Crystal; Symmetry; System; Theory; Average volume per atom [Å^3/atom]; experimental value
CdLi2SiTe4; I-42m; uniaxial strain ε = -1.5% along [001]; DFT-HSE06; 30.3; -
Ni3Sb; P6_3/mmc; at 10 GPa; PET-OMat-S (machine-learned potential); 12.2; Ni3Sb (Pmmn) at ambient pressure: volume = 13.02 Å³/atom (diffraction)
RhMn; Pm-3m; -; PET-OMat-S (machine-learned potential); 13.9; volume = 14.10 Å³/atom (diffraction)
Cd4Hg2S3Se3; P3m1; -; MACE-MPA-0+D3(BJ) (machine-learned potential); 27.3; -
TiB; Pnma; -1.2% biaxial strain in the (010) plane; DFT-HSE06; 10.2; unstrained TiB (Pnma): volume = 10.67 Å³/atom (diffraction)
PtCo2FeN; P4/mmm; at 6 GPa; DFT-PBEsol; 10.4; -
Mo15Ti; Pm-3m; -; DFT-HSE06; 15.4; -
ZnB2GeO6; R-3; -; DFT-PBEsol; 8.8; -